DFT results

Within r2SCAN, NiAs-type NbS [P6_3/mmc] (under uniaxial strain of -2% in the [1-100] direction) is found to have a cell parameter a of 3.255 Å, a lattice constant c of 6.663 Å, a volumetric mass density of 6.696 g/cm^3, a ⟨dNN⟩ of 2.518 Å, a shortest S nearest-neighbour distance of 2.518 Å and a distance from sulfur to the furthest atom in its first coordination sphere of 2.523 Å. Measurements on unstrained NbS (NiAs type, P63/mmc) find a = 3.32, c = 6.46 Å. Within r2SCAN, CsO [Cmce] (under uniaxial strain of +2.25% in the [010] direction) is found to have a cell parameter a of 7.535 Å, a unit-cell parameter b of 7.880 Å, a lattice constant c of 7.147 Å, a volumetric mass density of 4.662 g/cm^3, a ⟨dNN⟩ of 2.230 Å and a ⟨ε⊥⟩ of -0.603 %. Experiment gives unstrained CsO (Immm) a density of 4.74 g/cm³ (powder, X-ray density). Within r2SCAN, Ga2Ag2LaSr [P-3m1] (remark: doubtful: the k-mesh, or the interpolation on it, may be too coarse) is found to have a cell parameter a of 4.643 Å, a lattice constant c of 8.133 Å and a distance from strontium to the furthest atom in its first coordination sphere of 4.067 Å. Within r2SCAN, thortveitite-type Sc2Ge2O7 is found to have a cell parameter a of 6.573 Å, a unit-cell parameter b of 8.730 Å, a lattice constant c of 4.932 Å, a volumetric mass density of 4.175 g/cm^3, a ⟨dNN⟩ of 1.809 Å and a conventional unit cell angle β of 102.6 °. ordered CdS0.75Se0.25 [R3m] was studied in r2SCAN, where its cell parameter a equals 4.199 Å, its lattice constant c equals 41.19 Å, its volumetric mass density equals 4.947 g/cm^3 and its ⟨dNN⟩ equals 2.556 Å. L12 Fe3Ge (under uniaxial strain of -2% in the [111] direction) was studied in r2SCAN, where its cell parameter a equals 3.653 Å, its volumetric mass density equals 8.185 g/cm^3, its ⟨dNN⟩ equals 2.562 Å, its shortest Ge nearest-neighbour distance equals 2.562 Å, its distance from germanium to the furthest atom in its first coordination sphere equals 2.604 Å and its ⟨ε⊥⟩ equals 0.455 %. When unstrained Fe3Ge (cubic L1_2 (ε1), Pm-3m) is measured, a = 3.66 Å. IrN2 [P2_1/c] ((010) in-plane biaxial strain of +1.2%) was studied in HSE06, where its cell parameter a equals 4.860 Å, its unit-cell parameter b equals 4.856 Å, its lattice constant c equals 4.901 Å, its volumetric mass density equals 13.30 g/cm^3, its ⟨dNN⟩ equals 1.623 Å and its shortest N nearest-neighbour distance equals 1.420 Å. Within r2SCAN, In4Au2Ni [R-3m] is found to have a cell parameter a of 4.280 Å, a lattice constant c of 28.34 Å, a volumetric mass density of 10.10 g/cm^3 and a ⟨dNN⟩ of 2.664 Å. Within r2SCAN, CuCa2O3 [Immm] is found to have a cell parameter a of 3.248 Å, a unit-cell parameter b of 3.784 Å, a lattice constant c of 12.10 Å, a volumetric mass density of 4.281 g/cm^3, a ⟨dNN⟩ of 2.046 Å and a shortest Ca nearest-neighbour distance of 2.309 Å. Experimentally, CuCa2O3 (Immm) has a = 3.259, b = 3.779, c = 12.239 Å (diffraction, on the paper's own axes) and a density of 4.21 g/cm³ (single crystal, X-ray density). Within r2SCAN, Al2O3 [Pnnm] is found to have a cell parameter a of 4.615 Å, a unit-cell parameter b of 9.609 Å, a lattice constant c of 2.994 Å, a volumetric mass density of 2.550 g/cm^3 and a ⟨dNN⟩ of 1.722 Å. In experiments on Al2O3 (phase not stated), the density is 3980 kg/m³ (ceramic, 99.5% Al2O3). Within r2SCAN, RbCsTeF6 [P3] ((0001) in-plane biaxial strain of -1%) is found to have a cell parameter a of 6.590 Å, a lattice constant c of 4.452 Å, a volumetric mass density of 4.561 g/cm^3, a ⟨dNN⟩ of 2.244 Å, a shortest Te nearest-neighbour distance of 1.976 Å and a distance from tellurium to the furthest atom in its first coordination sphere of 2.151 Å. Within r2SCAN, ScPO3 [R3m] is found to have a cell parameter a of 5.654 Å, a lattice constant c of 7.690 Å, a volumetric mass density of 2.900 g/cm^3, a ⟨dNN⟩ of 1.720 Å and a mean nearest-neighbour (NN) distance of phosphorus for a coordination number of 3 of 1.645 Å. TaRbSCl4 [C2] ((010) in-plane biaxial strain of -1%) was studied in PBEsol, where its cell parameter a equals 11.49 Å, its unit-cell parameter b equals 5.148 Å, its lattice constant c equals 6.957 Å, its volumetric mass density equals 3.827 g/cm^3, its ⟨dNN⟩ equals 2.455 Å and its shortest Cl nearest-neighbour distance equals 2.356 Å. Hf2GaSb3 [P-4m2] was studied in r2SCAN, where its cell parameter a equals 3.911 Å, its lattice constant c equals 8.677 Å, its volumetric mass density equals 9.906 g/cm^3, its ⟨dNN⟩ equals 2.899 Å, its shortest Hf nearest-neighbour distance equals 2.966 Å and its distance from hafnium to the furthest atom in its first coordination sphere equals 3.088 Å. As measured, it has a = 3.898, c = 8.627 Å (X-ray powder diffraction). Pt5Mn [Cmmm] was studied in r2SCAN, where its cell parameter a equals 3.904 Å, its unit-cell parameter b equals 11.84 Å, its lattice constant c equals 3.918 Å, its volumetric mass density equals 18.89 g/cm^3 and its ⟨dNN⟩ equals 2.740 Å. Within r2SCAN+D3(BJ), 4H-SnS2 [P6_3mc] (under uniaxial strain of -1.2% in the [11-20] direction) is found to have a cell parameter a of 3.655 Å, a lattice constant c of 11.94 Å, a volumetric mass density of 4.428 g/cm^3, a ⟨dNN⟩ of 2.558 Å, a shortest S nearest-neighbour distance of 2.558 Å and a distance from sulfur to the furthest atom in its first coordination sphere of 2.576 Å. Experimentally, unstrained SnS2 (berndtite-4H, P63mc) has a = 3.65, c = 11.8 Å. Experimentally, unstrained SnS2 (α) has a density of 4.5 g/cm³. Sc2InGaO6 [P-3m1] (-1% uniaxial strain along [0001]) was studied in HSE06, where its cell parameter a equals 3.376 Å, its lattice constant c equals 12.29 Å, its volumetric mass density equals 5.069 g/cm^3, its ⟨dNN⟩ equals 2.060 Å, its shortest O nearest-neighbour distance equals 1.949 Å and its distance from oxygen to the furthest atom in its first coordination sphere equals 2.207 Å. orthorhombic RuB2 was studied in r2SCAN, where its cell parameter a equals 2.868 Å, its unit-cell parameter b equals 4.643 Å, its lattice constant c equals 4.039 Å, its volumetric mass density equals 7.577 g/cm^3, its ⟨dNN⟩ equals 1.931 Å and its shortest B nearest-neighbour distance equals 1.819 Å. In experiments on RuB2 (Pmmn), a = 4.645, b = 2.865, c = 4.046 Å (orthorhombic layered, puckered boron honeycomb, powder x-ray diffraction, on the paper's own axes) and the density is 7.567 g/cm³ (X-ray). PdCu2 [C2/m] (+1.2% uniaxial strain along [100]) was studied in r2SCAN, where its cell parameter a equals 8.122 Å, its unit-cell parameter b equals 3.760 Å, its lattice constant c equals 5.203 Å, its volumetric mass density equals 10.16 g/cm^3, its ⟨dNN⟩ equals 2.568 Å and its shortest Cu nearest-neighbour distance equals 2.558 Å. Within r2SCAN, Al2GaN2As [I-4m2] is found to have a cell parameter a of 3.423 Å, a lattice constant c of 14.47 Å, a volumetric mass density of 4.440 g/cm^3 and a ⟨dNN⟩ of 2.037 Å. Within r2SCAN, PtCuRu2O8 [Immm] ((100) in-plane biaxial strain of -1.5%) is found to have a cell parameter a of 6.312 Å, a unit-cell parameter b of 6.179 Å, a lattice constant c of 6.288 Å, a volumetric mass density of 7.973 g/cm^3, a ⟨dNN⟩ of 1.900 Å and a shortest O nearest-neighbour distance of 1.854 Å. Within r2SCAN, La2O2Se [I4/mmm] ((001) in-plane biaxial strain of -0.5%) is found to have a cell parameter a of 4.000 Å, a lattice constant c of 12.80 Å, a volumetric mass density of 6.304 g/cm^3, a ⟨dNN⟩ of 2.574 Å, a shortest Se nearest-neighbour distance of 3.435 Å and a distance from selenium to the furthest atom in its first coordination sphere of 4.451 Å. Within HSE06, Ga3CuAs2Se2 [P-4m2] (under 4.5 GPa pressure) is found to have a cell parameter a of 3.916 Å, a lattice constant c of 11.11 Å, a volumetric mass density of 5.655 g/cm^3, a ⟨dNN⟩ of 2.394 Å, a shortest Ga nearest-neighbour distance of 2.403 Å and a distance from gallium to the furthest atom in its first coordination sphere of 2.416 Å. Within HSE06, InAlSb2 [R3m] (+0.8% uniaxial strain along [11-20]) is found to have a cell parameter a of 4.493 Å, a lattice constant c of 44.04 Å, a volumetric mass density of 4.960 g/cm^3, a ⟨dNN⟩ of 2.723 Å, a shortest Sb nearest-neighbour distance of 2.665 Å and a distance from antimony to the furthest atom in its first coordination sphere of 2.834 Å.